First-principles data

Calculations on CrHf<sub>2</sub>N<sub>4</sub>Zr (space group Pmmm) with r2SCAN+SOC yield a net magnetic moment μ of 0.36 μ_B/atom.
With DFT (r2SCAN), we obtain for LiScTaCoCu2Al3 (space group Pm) (+1.6% biaxial strain in the (001) plane) an average volume per atom of 15.3 Å^3/atom.
Calculations on AgAuTi<sub>2</sub> (space group Pmm2) with MACE-MPA-0 (machine-learned potential) yield an arithmetic mean of the Voigt and Reuss shear moduli of 34.36 GPa, a Young's modulus (Voigt–Reuss–Hill average) of 94.20 GPa, an energy per atom referenced to the Pmma structure of 104.0 meV per atom, an isotropic Poisson ratio (VRH) of 0.371, a v<sub>L</sub> (polycrystal) of 4.143 km s⁻¹ and a transverse wave speed c<sub>T</sub> in a polycrystalline solid of 1.878 km s⁻¹.
With DFT (PBEsol), we obtain for Ag<sub>2</sub>Al<sub>5</sub>Ti (space group I4/mmm) an elastic stiffness c33 of 142.0 GPa, an elastic stiffness c44 of 65.52 GPa, an isotropic Poisson ratio (VRH) of 0.262, a v<sub>L</sub> (polycrystal) of 6.045 km s⁻¹, a transverse wave speed c<sub>T</sub> in a polycrystalline solid of 3.435 km s⁻¹ and a θ<sub>D</sub> from elastic constants of 452.9 K.
With MACE-MPA-0 (machine-learned potential), we obtain for Ca<sub>2</sub>CoO<sub>6</sub>Os (space group I4/m) a wavenumber of the lowest-lying optical phonon at the Brillouin zone centre (negative if imaginary) of -132.9 cm-1.
Calculations on wurtzite-derived N<sub>3</sub>PZn<sub>2</sub> (+2.4% uniaxial strain along [100]) with hybrid DFT (HSE06) yield a distance from P to its farthest first-shell neighbor of 1.711 angstrom and a mean ε<sub>trans</sub> of -0.599 %.
Calculations on Ba3CaS4 (space group P4/mmm) with DFT (PBEsol) yield a calculated bandgap of 1.93 eV.
Calculations on Ti2FeF9 (space group P-3m1) with DFT (PBEsol) yield a bulk modulus K of 100 GPa.
Calculations on HgCl2 (space group R-3m) (on the lattice of CdCl2) with hybrid DFT (HSE06) yield a calculated E<sub>g</sub>^dir of 3.450 eV. As measured, unstrained HgCl2 (Pnma) has an optical gap of 4.45 eV (300 K, optical absorption edge).
With Stillinger-Weber (force field), we obtain for Hg<sub>2</sub>Se<sub>3</sub>Te<sub>2</sub>Zn<sub>3</sub> (space group Cm) (remark: without LO-TO splitting) a highest-frequency Γ mode without LO–TO splitting of 310 cm-1.
Calculations on Cl<sub>2</sub>CrF<sub>4</sub>La (space group I4/mmm) (spins alternating (101) planes) with PBE0 yield a max. atomic spin moment m<sub>s</sub> of 2.578 Bohr magnetons.
Calculations on BiGa (space group Pm-3m) with DFT (r2SCAN) yield an average volume per atom of 25.4 Å^3/atom.